Simulation summary

We ran HSE06 on Ga<sub>4</sub>Pd<sub>3</sub>PtSr<sub>2</sub> [P-4m2] and found that its near-Fermi-level density of states (DOS, window half-width ≈ 0.4 eV) is 0.414 states/eV per atom. When the (010) LaRuSi<sub>2</sub> surface [P2<sub>1</sub>/m] (10.2 Å slab) is calculated with r2SCAN, the near-Fermi-level density of states (DOS, window half-width ≈ 0.2 eV) is 0.447 states/eV per atom. When the (110) CrMo<sub>8</sub> surface [I4/mmm] (13.1 Å slab) is calculated with r2SCAN, the surface energy γ is 2.98 J/m^2. When Cr<sub>3</sub>V<sub>2</sub>W [Cmmm] is calculated with MACE-MPA-0 (machine-learned potential), the lowest ω<sub>opt</sub>(Γ) (< 0 if imaginary) is 149.0 cm-1. We ran vdW-DF-cx on the (11-20) AgCu surface [R-3m] (8.3 Å slab) and found that its electron work function is 4.16 eV. When the (001) surface of Sc2CuS [Cmcm] (11.2 Å film) is calculated with r²SCAN+D3(BJ)-ATM, the calculated band gap is 0.00 eV. When a neutral Al vacancy defect in Al<sub>2</sub>AsSb [R-3m] (vs. pure elements, 28 atoms/cell) is calculated with GAM (remark: doubtful: it includes the strain energy of another functional's geometry), the formation energy is -0.86 eV. We ran SCAN+rVV10 on the (110) surface of MgZrIrIn [F-43m] (4.6 Å film) (remark: doubtful: it includes the strain energy of another functional's geometry) and found that its surface energy γ is 1.68 J/m^2. We ran HSE06 on a Zn atom occupying an Al lattice site in AlB<sub>4</sub>InN<sub>6</sub> [P3m1] (1-in-4 replacement) and found that its calculated largest gap near E<sub>F</sub> is 1.435 eV and its calculated E<sub>LUMO</sub> − E<sub>HOMO</sub> is 0.000 eV. When the (100) AgAlCd<sub>2</sub>S<sub>4</sub> surface [I-42m] (11.5 Å slab) is calculated with r2SCAN, the surface energy γ is 0.70 J/m^2. When Co<sub>4</sub>Ge<sub>3</sub>SiV<sub>4</sub> [P-43m] is calculated with SevenNet-l3i5 (machine-learned potential), the volume per atom is 14.0 Å3/atom. We ran MACE-MPA-0 (machine-learned potential) on Sr2Mg2Zn3AuGa4 [Cm] and found that its G<sub>VRH</sub> is 26.84 GPa, its E<sub>Hill</sub> is 68.08 GPa, its maximum zone-centre vibrational frequency of the computational cell is 198.9 cm-1, its ΔH<sub>mix</sub> relative to SrMgZn<sub>2</sub>Ga<sub>2</sub> (P-3m1) and SrMgAu<sub>2</sub>Ga<sub>2</sub> (P-3m1) is -1.355 meV/atom, its Poisson's ratio (Voigt–Reuss–Hill average) is 0.268 and its longitudinal wave velocity of the polycrystalline aggregate is 3.830 km/s. We ran HSE06 on the (11-20) surface of NbPtCu [P-6m2] (10.8 Å film) and found that its calculated band gap is 0.00 eV. We ran PBEsol on the (010) surface of Rb2Si2Se5 [C2/c] (8.0 Å film) and found that its electron affinity (EA) is 2.56 eV. We ran PBEsol on a neutral N vacancy defect (site 3 of 8) in Al<sub>5</sub>GaIn<sub>2</sub>N<sub>8</sub> [Cm] (vs. pure elements, 32 atoms/cell) and found that its formation energy is 4.23 eV. We ran PBEsol on the (10-11) surface of RuIr4 [R-3m] (9.3 Å film) and found that its electron work function is 5.31 eV. We ran HISS on the (100) surface of Li2MnTeO6 [C2] (7.1 Å film) and found that its calculated band gap is 3.69 eV. We ran HSE12s on a Li atom occupying a Sc lattice site in NaCl-type SSc (25% Li-doped) and found that its near-Fermi-level density of states (DOS, window half-width ≈ 0.4 eV) is 0.211 states/eV per atom. We ran LDA on CSiSn<sub>14</sub> [I-42m] (remark: doubtful: it includes the strain energy of another functional's geometry) and found that its ΔH<sub>mix</sub> relative to Sn<sub>7</sub>Si (P-4m2) and Sn<sub>7</sub>C (P-4m2) is -21.27 meV/atom. We ran MS-B86bl on RhV [P4/mmm] and found that its volume per atom is 13.4 Å3/atom. When it is measured, the volume is 13.58 Å³/atom (diffraction). When the (100) AgGa<sub>2</sub>PtSr surface [P4/nmm] (6.6 Å slab) is calculated with HSE12s (remark: doubtful), the near-Fermi-level density of states (DOS, window half-width ≈ 0.2 eV) is 0.402 states/eV per atom. When a neutral As vacancy defect (site 3 of 4) in AlAs<sub>2</sub>Ga<sub>2</sub>P [C2] (supercell size: 48 atoms) is calculated with DD-r²SCANH (remark: doubtful), the calculated largest gap near E<sub>F</sub> is 0.849 eV. When the (100) surface of Rb5Cl4I [C2/m] (20.5 Å film) is calculated with r2SCAN, the surface energy γ is 0.26 J/m^2. We ran r2SCAN on Ru<sub>2</sub>Si<sub>2</sub>Yb [I4/mmm] and found that its ΔE<sub>f</sub> is -0.86 eV per atom.